First-principles data

With DFT (LDA), we obtain for AuAlGa in F-43m (remark: without LO-TO splitting) an ω_max(Γ) of 239 1/cm. With MACE-MPA-0 (machine-learned potential), we obtain for B2 RuHf (under biaxial strain of -3% in the (110) plane) (remark: without LO-TO splitting) an ω_max(Γ) of 180 1/cm. With PBE+D3, we obtain for SnGeO₄ in Cmmm (+2.4% axial strain along [010] at fixed cross-section) (remark: without LO-TO splitting) an ω_max(Γ) of 713 1/cm. With PET-OMAD-S (machine-learned potential), we obtain for Al₃P₂As in P3̄m1 (remark: without LO-TO splitting) an ω_max(Γ) of 330 1/cm. With PET-OMAD-S (machine-learned potential), we obtain for VTaN₂ in P6̄m2 (biaxially strained by +2% in the (0001) plane, cell otherwise fixed) (remark: without LO-TO splitting) an ω_max(Γ) of 618 1/cm. Experimentally, Bi2SeTe2 (R-3m) has a highest zone-centre phonon of 154.7 cm⁻¹ (4 K, Raman scattering). With rev-vdW-DF2, we obtain for tetradymite-type Bi2SeTe2 in R-3m (remark: without LO-TO splitting) an ω_max(Γ) of 146 1/cm. Calculations on Ru₂MoTiSi₂ in Pmc2₁ with SevenNet-0 (machine-learned potential) (remark: without LO-TO splitting) yield an ω_max(Γ) of 365 1/cm. With MACE-MPA-0 (machine-learned potential), we obtain for Rh₂S₃ in R3̄c (at p = 1.5 GPa) (remark: without LO-TO splitting) an ω_max(Γ) of 313 1/cm. Calculations on PbGeSSe in Pmm2 with PET-OMat-S (machine-learned potential) (remark: without LO-TO splitting) yield an ω_max(Γ) of 228 1/cm. With DFT (LDA), we obtain for B1 ScAs (under biaxial strain of +2% in the (001) plane) (remark: without LO-TO splitting) an ω_max(Γ) of 266 1/cm. With rVV10, we obtain for PtSn₃S₈ in P3̄m1 (remark: without LO-TO splitting) an ω_max(Γ) of 336 1/cm. With PET-MAD-S 1.6 (machine-learned potential), we obtain for Zn₂Au₃ in R3̄m (remark: without LO-TO splitting) an ω_max(Γ) of 200 1/cm. With DFT (r2SCAN), we obtain for AlScYN₃ in P3m1 (under biaxial strain of +1.5% in the (0001) plane) (remark: without LO-TO splitting) an ω_max(Γ) of 663 1/cm. Experimentally, unstrained SiC (3C (zinc blende), F-43m) has a highest zone-centre phonon of 797.5 cm⁻¹ (292 K, FTIR reflectance). Calculations on SiC in P6̄m2 (+2% axial strain in the [11̄00] direction) with GFN1-xTB (tight binding) (remark: without LO-TO splitting) yield an ω_max(Γ) of 861 1/cm. Calculations on NbTaCN in Pmm2 (under biaxial strain of +2.4% in the (010) plane) with PET-OMat-S (machine-learned potential) (remark: without LO-TO splitting) yield an ω_max(Γ) of 585 1/cm. Calculations on GeSi₅ in P3m1 (at p = 3 GPa) with PET-OMAD-S (machine-learned potential) (remark: without LO-TO splitting) yield an ω_max(Γ) of 513 1/cm. With DFT-PBEsol, we obtain for Sb₂GaP₂As in Imm2 (remark: without LO-TO splitting) an ω_max(Γ) of 231 1/cm. Calculations on CdSbS₂Br in C2/m (+3% axial strain in the [100] direction) with DFT (r2SCAN) (remark: without LO-TO splitting) yield an ω_max(Γ) of 329 1/cm. Calculations on cristobalite-like BPO₄ (under biaxial strain of +0.8% in the (001) plane) with DFT-PBEsol (remark: without LO-TO splitting) yield an ω_max(Γ) of 1101 1/cm. Calculations on α-Ti with MACE-MPA-0 (machine-learned potential) (remark: without LO-TO splitting) yield an ω_max(Γ) of 115 1/cm. With DFT-PBEsol, we obtain for Zn₂MgO₃ in P3m1 (remark: without LO-TO splitting) an ω_max(Γ) of 633 1/cm. Calculations on Ga₂Ag₂Ce in I4/mmm with PET-OMat-S (machine-learned potential) (remark: without LO-TO splitting) yield an ω_max(Γ) of 219 1/cm. With PET-OMat-S (machine-learned potential), we obtain for AlSc₂Y₃N₆ in P3m1 (remark: without LO-TO splitting) an ω_max(Γ) of 612 1/cm. With PET-MAD-S 1.6 (machine-learned potential), we obtain for AlInAsSb in Pmm2 (under biaxial strain of +2.4% in the (001) plane) (remark: without LO-TO splitting) an ω_max(Γ) of 315 1/cm.